Computed values

[DFT-PBEsol] TlInS2-II [R-3m]: volume = 23.4 Å³ per atom; vs measured: volume = 23.39 Å³/atom (diffraction)
[DFT (LDA)] aluminium [Fm-3m], pressurized to 5 GPa: density of states within about 0.2 eV of the Fermi level = 0.377 states/eV per atom, mean Fermi velocity = 14.87 10⁵ m/s, Drude plasma energy (mean over directions) = 12.54 eV, resistivity times mean free path, ρλ (mean over directions) = 4.922 10⁻¹⁶ Ω m²; vs measured: Al (Fm-3m) at ambient pressure: plasma energy = 12.5 eV (by fitting optical data), product of resistivity and mean free path = 7.6 10⁻¹⁶ Ω m² (single crystal, by Fuchs' model, residual resistivity against thickness)
[DFT (r2SCAN)] TaNbSi [P3m1]: phonon-limited resistivity at 300 K = 21.3 μΩ cm
[DFT (LDA)] MoSeTe [R3m]: volume = 21.5 Å³ per atom
[DFT (r2SCAN)] Zr2CN [P-3m1]: phonon-limited resistivity at 300 K = 30.7 μΩ cm
[MACE-MPA-0 (machine-learned potential)] ZnSe [Fm-3m]: formation energy = -0.43 eV per atom; vs measured: ZnSe (F-43m): formation enthalpy = -163 kJ/mol (298 K)
[DFT (r2SCAN)] B2 ScAg, under uniaxial strain of +2% in the [001] direction: resistivity from phonons at 300 K (in the basal plane) = 19.36 μΩ cm, resistivity from phonons at 300 K (along c) = 19.80 μΩ cm, electron-phonon coupling constant λ = 0.385, electrons' mean free path at 300 K = 5.312 nm
[AM05] TaNb2N3 [P-62m], in the unit cell of TaW2N3: density of states within about 0.2 eV of the Fermi level = 0.082 states/eV per atom
[hybrid DFT (HSE06)] rock-salt CaSe [Fm-3m], at 1 GPa: computed band gap = 2.88 eV; vs measured: CaSe (NaCl type, Fm-3m) at ambient pressure: band gap = 3.85 eV (single crystal, 2 K, indirect, X conduction band to Γ valence band)
[DFT-PBEsol] Zr2VCN2 [P3m1] (remark: without LO-TO splitting): highest zone-center phonon = 616 cm⁻¹
[optB88-vdW] L12 TaIr3: density of states within about 0.2 eV of the Fermi level = 0.366 states/eV per atom, mean Fermi velocity = 6.084 10⁵ m/s
[MACE-MPA-0 (machine-learned potential)] MoTaCN [P4/mmm]: formation energy = -0.48 eV per atom
[PBE0@PBE] BeZnSe2 [R3m], (0001)-plane biaxial strain: +1.5%, cell clamped out of plane: computed band gap = 4.02 eV
[DFT (r2SCAN)] ScAgS2 [P3m1]: computed smallest direct gap = 2.304 eV
[PET-OMat-S (machine-learned potential)] face-centered cubic iridium: volume = 14.5 Å³ per atom; vs measured: volume = 14.15 Å³/atom (diffraction)
[DFT (LDA)] rock-salt lithium chloride [Fm-3m], -1.5% biaxial strain parallel to (110): volume = 15.1 Å³ per atom; vs measured: unstrained LiCl (Fm-3m): volume = 17.00 Å³/atom (diffraction)